Ni3Sb [#221]
functional: r2SCAN+rVV10
volume per atom: 12.4 Å^3/atom
measured: Ni3Sb (Pmmn): volume 13.02 Å³/atom (diffraction)

TiNb3C3 [#160]
functional: GGA-PBEsol
volume per atom: 12.0 Å^3/atom

B2NP [P-4m2]
functional: PET-OMat-S (machine-learned potential)
volume per atom: 8.6 Å^3/atom

K3RbGe2As4 [#8], +1% [100] uniaxial strain
functional: MACE-MPA-0+D3(BJ) (machine-learned potential)
volume per atom: 30.6 Å^3/atom

CuF3 [#167], +2.4% biaxial strain parallel to (10-10)
functional: vdW-DF2
volume per atom: 12.8 Å^3/atom

GaAlN2 [#160], P = 2 GPa
functional: PET-OMAD-S (machine-learned potential)
volume per atom: 10.8 Å^3/atom

CrS [P63/mmc]
functional: MACE-MPA-0 (machine-learned potential)
remark: not the ground state
volume per atom: 14.3 Å^3/atom
measured: volume 14.81 Å³/atom (diffraction)

LaTi2GaC [P4/mmm]
functional: SCAN+rVV10
volume per atom: 18.8 Å^3/atom

cubic Laves phase Cr2Zr
functional: optPBE-vdW
volume per atom: 15.2 Å^3/atom
measured: volume 15.65 Å³/atom (diffraction)

ScHf4 [I4/m]
functional: rev-vdW-DF2
volume per atom: 22.0 Å^3/atom

In3GaN4 [#8]
functional: GGA-PBEsol
volume per atom: 14.4 Å^3/atom

VIr2Zn [#123], P = 8 GPa
functional: r2SCAN+D3(BJ)
volume per atom: 13.1 Å^3/atom

hexagonal OsB
functional: GGA-PBEsol
volume per atom: 10.3 Å^3/atom

GaAl2BN4 [#156]
functional: r²SCAN
volume per atom: 9.6 Å^3/atom

ZrHf2Ru [#99]
functional: r²SCAN
volume per atom: 19.7 Å^3/atom

Si3C2Ge [#119], +1.5% biaxial strain parallel to (100)
functional: N12
volume per atom: 12.6 Å^3/atom

TiTa2W3N6 [#156]
functional: GGA-PBEsol
volume per atom: 10.2 Å^3/atom

BaLaF5 [C2/c]
functional: HSE
volume per atom: 16.7 Å^3/atom

In2AsSb [#8]
functional: SevenNet-l3i5 (machine-learned potential)
volume per atom: 33.0 Å^3/atom

Ti6Nb4CoPd [I4/mmm], +0.5% biaxial strain in the (110) plane
functional: GGA-PBEsol
volume per atom: 15.9 Å^3/atom

tetragonal zircon BiVO4 [#141], +0.8% [100] uniaxial strain
functional: GGA-PBEsol
volume per atom: 14.3 Å^3/atom
measured: unstrained BiVO4 (I41/amd): volume 14.63 Å³/atom (diffraction)

Mg2CdZnO4 [#115], +1% biaxial strain parallel to (001)
functional: rMS-RPBEl
volume per atom: 13.4 Å^3/atom

SnGe5Si2 [#35], +4.5% biaxial strain parallel to (001)
functional: LDA
volume per atom: 24.3 Å^3/atom

LaTeBr [#129]
functional: r²SCAN
volume per atom: 31.0 Å^3/atom